TaNb3N4 in Imm2 was studied in MACE-MPA-0 (machine-learned potential), where its mean atomic volume equals 11 Å^3/atom. AlSb in F-43m (+2% biaxial strain in the (111) plane) was studied in PET-MAD-S 1.6+D3(BJ) (machine-learned potential), where its mean atomic volume equals 30 Å^3/atom. Measurements on unstrained AlSb (F-43m) find a volume of 28.86 Å³/atom (diffraction).